First-principles data

| Compound | Symmetry | Case | lab value | Theory | Remark | Highest optical phonon frequency at Γ [cm^-1] |
|---|---|---|---|---|---|---|
| Cu2CdPbS2Se2 | C2 | +2.4% shear strain between [010] and [100] | - | PBEsol | without LO-TO splitting | 287 |
| CaRhSn | P4/nmm | - | - | MACE-MPA-0 (machine-learned potential) | without LO-TO splitting | 174 |
| Al$_{2}$In$_{3}$P$_{2}$Sb$_{3}$ | No. 160 | uniaxial [1$\bar{1}$00] strain of +1.5% | - | r2SCAN | without LO-TO splitting | 415 |
| AlCuNiNb | No. 216 | keeping the ZrNiCuAl lattice | - | r2SCAN | doubtful: differences from other cells or methods may come from unequal k-meshes, smearings or other settings; without LO-TO splitting | 255 |
| Al3W2V | P4/mmm | on the lattice of Ta3W2V | - | HSE06 | without LO-TO splitting | 378 |
| orthorhombic ZnSiN2 | Pna21 | -0.5% biaxial strain in the (001) plane | - | PBEsol | without LO-TO splitting | 926 |
| Al$_{2}$Ga$_{3}$ScN$_{6}$ | No. 115 | - | - | PBEsol | without LO-TO splitting | 772 |
| CoNi3 | R-3m | +1.6% biaxial strain in the (0001) plane | - | PBEsol | without LO-TO splitting | 308 |
| Al$_{2}$InZr | No. 123 | - | - | PET-OMAD-S (machine-learned potential) | without LO-TO splitting | 284 |
| HgMg$_{3}$Te$_{4}$ | No. 215 | - | - | r2SCAN | without LO-TO splitting | 266 |
| TiZrOSe | No. 187 | - | - | PBEsol | without LO-TO splitting | 416 |
| C | No. 227 | uniaxial [111] strain of +2.4% | unstrained C (diamond, Fd-3m): highest zone-centre phonon 1333 cm⁻¹ (single crystal, confocal micro-Raman) | PBEsol | without LO-TO splitting | 1300 |
| Hg$_{2}$Cd$_{3}$Se$_{5}$ | No. 119 | +2% [100] uniaxial strain, lateral dimensions fixed | - | MACE-MPA-0+D3(BJ) (machine-learned potential) | without LO-TO splitting | 182 |
| Sn$_{2}$ZnCoO$_{6}$ | No. 146 | - | - | rigid-ion Morse (force field) | without LO-TO splitting | 750 |
| MnSr$_{2}$O$_{3}$ | No. 71 | - | - | PET-OMat-S (machine-learned potential) | without LO-TO splitting | 538 |
| HgCdS$_{2}$ | No. 122 | +1% biaxial strain parallel to (100) | - | PBEsol | without LO-TO splitting | 283 |
| Au$_{4}$Rb$_{4}$Se$_{2}$TeS | No. 44 | - | - | r2SCAN | without LO-TO splitting | 321 |
| CdGeAsSb | Cc | - | - | LDA | without LO-TO splitting | 255 |
| AgLu$_{3}$O$_{6}$ | No. 10 | - | - | PBEsol | without LO-TO splitting | 674 |
| GaCu$_{2}$Mg | No. 123 | - | - | r2SCAN | without LO-TO splitting | 303 |
| VRb$_{2}$Cl$_{3}$F | No. 71 | - | - | HSE06 | not the ground state; without LO-TO splitting | 340 |
| In$_{4}$As$_{2}$PSb | No. 82 | - | - | PET-MAD-S 1.6 (machine-learned potential) | without LO-TO splitting | 291 |
| Au3Sn4 | C2/m | - | - | r2SCAN | without LO-TO splitting | 143 |
| CdSbP | No. 5 | uniaxial [100] strain of +1.5% | - | PBEsol | without LO-TO splitting | 416 |